DFT results

| compound | symmetry | system | experiment | method | remark | result |
|---|---|---|---|---|---|---|
| Mg2ZnS3 | P-3m1, #164 | - | - | PBE | - | calculated smallest direct gap 2.124 eV |
| HfSiO4 | C2, #5 | pressurized to 4 GPa | HfSiO4 (amorphous) at ambient pressure: band gap 6.0 eV | optB86b-vdW | - | calculated band gap 4.91 eV |
| Sc2AlN3 | I-4m2, #119 | - | - | LDA | without LO-TO splitting | highest zone-center phonon 715 cm-1 |
| InB7N8 | Amm2, #38 | pressurized to 4 GPa | - | rev-vdW-DF2 | - | lattice constant a 2.586 Å; lattice constant b 11.90 Å; lattice constant c 9.345 Å; density 3.493 g/cm³; mean distance to the nearest neighbour 1.477 Å; shortest distance from N to its first shell of neighbours 1.343 Å |
| ordered W0.5Mo0.5O3 | - | nanosheet, biaxially strained in plane by -2.4% | - | PBE | - | energy relative to the unstrained cell 17.50 meV/atom; mean in-plane stress, positive in tension -6.310 N/m |
| AlInO3 | R3c, #161 | - | - | PBE | - | electron effective mass 0.27 m_e |
| K10N3Br | P-6m2, #187 | - | - | PET-OMAD-S (machine-learned potential) | - | volume 35.6 Å³/atom |
| K2Zn6O7 | P4_2/mnm, #136 | ε_biax = -1.6% in the (001) plane | - | PBEsol | - | electron effective mass 0.23 m_e |
| Zr3CrCo8 | R3m, #160 | - | - | PBE | - | lattice constant a 4.838 Å; lattice constant c 23.70 Å |
| fluorite-type SiO2 | Fm-3m, #225 | - | SiO2 (P3221): volume 12.56 Å³/atom (298 K, diffraction) | PBE | - | volume 8.0 Å³/atom |
| ordered In0.5Ga0.5Se | - | nanosheet, biaxially strained in plane by +0.75% | - | r2SCAN | - | calculated smallest direct gap 1.839 eV |
| K4CuP2 | R-3m, #166 | - | - | PBEsol+D3 | - | density of states within about 0.2 eV of the Fermi level 0.554 states/eV per atom; spin polarisation near the Fermi level -46.96 %; largest spin moment on one atom 0.155 μB |
| Si5GeN8 | Cc | - | - | PBEsol | - | volume 10.8 Å³/atom |
| HfCrCSi | R3m, #160 | - | - | PET-OMat-S (machine-learned potential) | - | formation energy -0.32 eV/atom |
| ordered Mg0.25Zn0.75O | Cc, #9 | ε_biax = -2% in the (001) plane | - | r2SCAN | - | hole mass (harmonic mean over directions) 0.807 m_e; energy relative to the unstrained cell 5.552 meV/atom; mean in-plane stress, positive in tension -3.617 GPa |
| ordered Ge0.5Si0.5O2 | P2, #3 | with the lattice vectors of SnSiO4 | - | LDA | - | electron effective mass 0.80 m_e |
| InBN2 | P-4m2 | - | - | GW (G0W0 from PBE) | - | calculated smallest direct gap 1.428 eV |
| ZrSnTe4 | - | sheet, +0.8% biaxial strain in its plane | - | r²SCAN+D3(BJ) | - | work function 5.51 eV |
| SnCdGe2N4 | Cm, #8 | - | - | PBEsol | - | density 6.654 g/cm³; mean distance to the nearest neighbour 1.929 Å; lattice constant a 8.846 Å; lattice constant b 5.664 Å; lattice constant c 5.163 Å; β of the conventional cell 123.5 ° |
| BiSbSe2Te | R3m, #160 | - | BiSbSe2Te (phase not stated): band gap 0.3 eV (single crystal, approximate, bulk gap of topological insulator) | HSE06@PBE | - | calculated band gap 0.70 eV |
| Cs2SnGeBr6 | P4/m | +2.4% biaxial strain in the (100) plane | - | PBE | - | hole mass (harmonic mean over directions) 0.056 m_e |
| Mg2CdSe2S | Cmc2_1, #36 | - | - | HSE06@PBE | - | calculated band gap 3.04 eV |
| ordered Sn0.75Ge0.25O2 | Immm, #71 | [010]–[100] shear strain: +0.75% | - | PET-OMat-S (machine-learned potential) | - | energy relative to the unstrained cell 0.223 meV/atom; shear stress 0.791 GPa |
| TiTaNb5N7 | Cm, #8 | - | - | PBEsol | - | calculated band gap 0.00 eV |